Simulation summary

According to DFT-HSE06, AlBN2 [Pm] (+3.6% biaxial strain in the (100) plane) has a theoretical band gap of 2.69 eV.
At the PBEsol+D3(BJ) level, GaAl2NP2 [Imm2] (at 3 GPa) shows a theoretical band gap of 0.42 eV.
According to r2SCAN+rVV10, SrPt2Al9 [P6/mmm, No. 191] has a theoretical band gap of 0.00 eV.
According to DFT-HSE06, Be2SeTe [I-42d] (+2.25% biaxial strain in the (100) plane, other dimensions held) has a theoretical band gap of 2.96 eV.
According to r2SCAN+SOC, BeCdSn2P4 [I-4] has a theoretical band gap of 1.14 eV.
According to GW (G0W0@r2SCAN), Mg2V2I3Br5 [Cm, No. 8] (remark: not the ground state) has a theoretical band gap of 3.65 eV.
At the HISS level, HfZr2S2Se2Te2 [Cm, No. 8] shows a theoretical band gap of 0.00 eV.
According to DFT-HSE06, SrGeP2O8 [C2/m, No. 12] (+1% [010] uniaxial strain, lateral dimensions fixed) has a theoretical band gap of 6.33 eV.
In experiments on unstrained Ba3Sc2Cu2O5S2 (I4/mmm), the band gap is 3.24 eV (powder, diffuse reflectance). According to GW (G0W0@HSE06), Ba3Sc2Cu2O5S2 [I4/mmm, No. 139] (uniaxial strain ε = -2.25% along [001]) has a theoretical band gap of 3.27 eV.
According to DFT-HSE06, CoRh2Ni3Zn6 [Immm, No. 71] has a theoretical band gap of 0.00 eV.
At the DFT-r2SCAN level, AgCaAlTe3 [P1, No. 1] shows a theoretical band gap of 1.60 eV.
At the DFT (LDA) level, ordered Ta0.25Nb0.75 [P2/m, No. 10] (fixed TaMo3 cell) shows a theoretical band gap of 0.00 eV.